First-principles data

- Al6P3SbAs2 (space group Pm): HSEsol theoretical band gap 1.23 eV
- NaBH8O7 (space group P-1), neutral O monovacancy (VO) (site 5 of 7), 34-atom cell: PBE+D3(BJ) mean outward shift of the defect site's first shell of neighbours -1.043 Å, largest shift of a host atom 1.092 Å
- RhCo (space group P-6m2): PBE density of states within about 0.2 eV of the Fermi level 1.098 states/eV per atom, mean Fermi velocity 3.589 10⁵ m/s, spin polarisation near the Fermi level -22.17 %, largest spin moment on one atom 1.994 μB
- ordered Cd0.5Zn0.5Cl2 (space group C2/m): PBEsol+D3+SOC theoretical band gap 3.49 eV
- HfTeO5 (space group Pnma): PBE (remark: doubtful) energy of formation -1.89 eV/atom
- NaNO2 (space group Imm2), (010) surface, 8.2 Å film: PBE theoretical band gap 1.79 eV; vs measured: bulk NaNO2 (Imm2): optical gap 3.14 eV (293.15 K, optical absorption edge)
- ordered Mg0.5Zn0.5O (space group Pmn21), (1 0 0) surface, 6.6 Å film: CHGNet 0.3.0+D3(BJ) (machine-learned potential) surface energy 1.32 J/m2
- Pt7Cu (space group Fm-3m), neutral N interstitial (N_i), 32-atom cell: PBE density of states within about 0.4 eV of the Fermi level 1.065 states/eV per atom